Computed values

compound; symmetry; functional; result; expt.
Y₂TaReN₆; R3; DFT-r2SCAN; "density 8.47 g/cm³; energy above competing phases 25 meV/atom; cohesive energy 6.41 eV/atom"; -
rhodochrosite (manganese(II) carbonate); R3̄c; DFT-r2SCAN; volume 10.2 Å³/atom; volume 10.28 Å³/atom (diffraction)